Simulation summary

BaSn3O4 (barium tin oxide) (P-62c) by MACE-MPA-0 (machine-learned potential) → lowest Γ-point phonon frequency excluding acoustic modes (imaginary reported as negative) 50.79 1/cm
Cd1 Cu2 S4 Si1 (Pmn2_1), pressure: 2.5 GPa by PET-OMat-S (machine-learned potential) → cell volume per atom 18.9 Å³/atom [lab value: Cd1 Cu2 S4 Si1 (Pmn21) at ambient pressure: volume 19.24 Å³/atom (diffraction)]
As2 Ga3 In1 N2 (R3m), pressure: 4 GPa by BEEF-vdW (remark: doubtful: the cell's symmetry or starting geometry may have kept it from a lower structure) → cell volume per atom 18.0 Å³/atom
Ta-Pd-Pt compound Ta6PdPt (Pm-3) by DFT-PBEsol → average DOS within approximately ±0.2 eV of the Fermi level 1.048 states/eV per atom
C8H4N2S2 (P2_1/c) by SG4 → hole effective mass (harmonic mean over directions) 2.664 m₀
Nb5Te4 (I4/m), +3% uniaxial strain along [001] by optB88-vdW → average DOS within approximately ±0.2 eV of the Fermi level 0.673 states/eV per atom
1T-titanium diselenide, uniaxial strain ε = -0.75% along [1-100] by MS2 → reflectance at 589 nm 37.58 %, 589 nm refractive index 2.051, optical constant k at λ = 589 nm 1.958, 193 nm refractive index 1.097, optical constant k at λ = 193 nm 1.591 [lab value: unstrained TiSe2 (P-3m1): refractive index 5.92]
Sc-Hf-Co-Ni compound ScHfCoNi (F-43m), [001], [110] shear strain component = +3.38% by DFT-HSE06 → average DOS within approximately ±0.2 eV of the Fermi level 0.513 states/eV per atom, mean Fermi speed 5.341 10⁵ m/s, E_strain 3.595 meV atom⁻¹, shear stress 2.161 GPa
Pb2Sn2MgS5 (lead tin magnesium sulfide) (R3m) by DFT-HSE06 → calculated minimum direct band gap 0.587 eV
K2ZrTiO6 (potassium zirconium titanium oxide) (Cm), +1.6% [100] uniaxial strain, lateral dimensions fixed by G0W0+BSE → binding energy of the lowest zero-momentum exciton 1.011 eV, E_opt (first bright exciton) 3.537 eV, index of refraction at 589 nm (excitons included) 2.015
Ni9ZnAs2 (P4/mmm) by SevenNet-0 (machine-learned potential) → lowest Γ-point phonon frequency excluding acoustic modes (imaginary reported as negative) 52.34 1/cm
LaNbB4 (P6/mmm) by DFT-HSE06 → cell volume per atom 11.1 Å³/atom
RbKCdO2 (rubidium potassium cadmium oxide) (I4mm), (001) in-plane biaxial strain of -1.5% by DFT-HSE06 → lattice parameter along the a axis 3.987 Å, unit-cell edge length c 14.52 Å, ρ 3.871 g cm⁻³, average nearest-neighbor distance 2.297 Å, distance from oxygen to the closest atom in its first coordination shell 1.967 Å, maximum first-shell bond length around oxygen 1.970 Å
Mn-Fe-Al compound MnFe6Al5 (Cmmm) by DFT-r2SCAN (remark: doubtful) → reflectance at 589 nm 49.74 %, 589 nm refractive index 3.236, optical constant k at λ = 589 nm 2.795, 193 nm refractive index 2.063, optical constant k at λ = 193 nm 1.805
F6 K1 N1 Rb2 (Fm-3m) by SCAN+rVV10 → hole effective mass (harmonic mean over directions) 1.947 m₀
Ti-Cu-Al compound TiCu2Al (P4/mmm) by DFT-r2SCAN → bulk modulus K 140 GPa
C2 N1 Y6 (C2/m), +3% equibiaxial strain in (010), other strain components zero by DFT-r2SCAN → average DOS within approximately ±0.2 eV of the Fermi level 0.733 states/eV per atom, E_strain 20.56 meV atom⁻¹, average in-plane stress (tensile positive) 4.609 GPa
C15 YbPt2 by TPSS (remark: doubtful: it includes the strain energy of another functional's geometry) → E_f -1.08 eV atom⁻¹
cadmium(II) sulfide (R3m), pressure: 4.5 GPa by DFT-r2SCAN → hole effective mass (harmonic mean over directions) 0.385 m₀ [lab value: CdS (P63mc) at ambient pressure: hole mass 0.8 m_e (300 K)]
Fe1 O1 Se1 (P2_1/c) by PET-OMat-S (machine-learned potential) (remark: without LO-TO splitting) → maximum zone-center phonon frequency (no LO-TO splitting) 539 1/cm
Cd1 Hg1 Se1 Te4 Zn3 (Pm), uniaxial strain ε = +1.5% along [010] by HSEsol → calculated minimum direct band gap 0.652 eV
Hf-V-Fe compound Hf3VFe4 (P4/mmm) by DFT-PBEsol → E_f -0.28 eV atom⁻¹
carbon diselenide (Cmce) by DFT-r2SCAN → median optical transition energy 3.575 eV
Co2 Li2 O6 Te1 (C2/m) by PBE+U → E_f -1.73 eV atom⁻¹
As1 B3 In1 P3 (Cm), (001) in-plane biaxial strain of -0.5% by DFT-r2SCAN → maximum first-shell bond length around indium 2.439 Å, out-of-plane strain normal to (001) 0.453 %
Ir-Pt-Al compound Ir3PtAl4 (P2/m) by DFT-r2SCAN → cell volume per atom 14.0 Å³/atom
plutonium diselenide (P4/nmm), (001) in-plane biaxial strain of +1.5% by DFT (LDA) → average DOS within approximately ±0.2 eV of the Fermi level 2.299 states/eV per atom, spin polarization near the Fermi level 92.89 %, maximum local spin moment 4.829 Bohr magnetons
α-silicon nitride by DD-r²SCANH → calculated minimum direct band gap 7.257 eV [lab value: optical gap 5.6 eV (powder, diffuse reflectance edge)]
Bi1 Cd1 P1 Sr2 (P4/mmm) by PET-MAD-S 1.6 (machine-learned potential) → Hill-averaged shear modulus GH 21.29 GPa, Hill-averaged Young's modulus 53.35 GPa, c11 82.41 GPa, c12 6.81 GPa, c13 15.07 GPa, c33 86.36 GPa
TiReCo4 (F-43m) by DFT-r2SCAN → ρ 10.69 g cm⁻³, average nearest-neighbor distance 2.475 Å, lattice parameter along the a axis 6.634 Å, mean distance between the rhenium site and the 16 closest atoms 2.781 Å
PbGe4SiN8 (I-4) by SCAN+rVV10 → hole effective mass (harmonic mean over directions) 1.423 m₀
Ta-W-Mo compound Ta3W3Mo2 (Immm), uniaxial strain ε = -2.4% along [001] by DFT-r2SCAN → maximum first-shell bond length around tantalum 2.811 Å, mean transverse strain ε_trans 0.839 %